Simulation summary

| Crystal | Space group | Case | Method | Result | experiment |
|---|---|---|---|---|---|
| hexagonal chromium disilicide | - | under biaxial strain of -2.25% in the (0001) plane | r2SCAN | V/N 11.2 A^3/atom | unstrained CrSi2 (P6422): volume 12.02 Å³/atom (diffraction) |
| tetragonal TaScBa2O6 | P4/mmm | biaxially strained by -3.6% in the (001) plane, cell otherwise fixed | r2SCAN | lowest zone-centre optic mode frequency (negative when imaginary) 99.84 cm-1; average ε∞ 4.690; static refractive index n(0) averaged over directions 2.166 | - |
| fluorite-type barium bromide | - | - | PBE | lowest zone-centre optic mode frequency (negative when imaginary) 86.08 cm-1; average ε∞ 3.231; static refractive index n(0) averaged over directions 1.798; birefringence n∥ − n⊥ relative to the optic axis 0.000 | BaBr2 (Pnma): refractive index 1.75 (at 589 nm, 298 K) |
| cubic SnPtCdLi | F-43m | constrained to the LiMgPtSn lattice | PBEsol | electronic DOS in a window of about ±0.2 eV centered on the Fermi energy 0.258 states/eV per atom; Fermi velocity averaged over the Fermi surface 9.963 10⁵ m/s | - |
| monoclinic AlGa3As4 | Cm | under biaxial strain of -1.5% in the (010) plane | MACE-MPA-0 (machine-learned potential) | V/N 23.3 A^3/atom | - |
| orthorhombic MoW | Cmmm | - | vdW-DF2 | electronic DOS in a window of about ±0.4 eV centered on the Fermi energy 0.630 states/eV per atom | - |
| Cu2OSe | P3m1 | - | LDA | ΔHf -0.26 eV per atom | - |
| monoclinic Al3Ga3Ni2Pt2 | Pm | under biaxial strain of -1.5% in the (001) plane | PBE | electronic DOS in a window of about ±0.2 eV centered on the Fermi energy 0.228 states/eV per atom; total energy per atom referenced to zero strain 5.503 meV per atom; mean biaxial stress (tension positive) -3.981 GPa | - |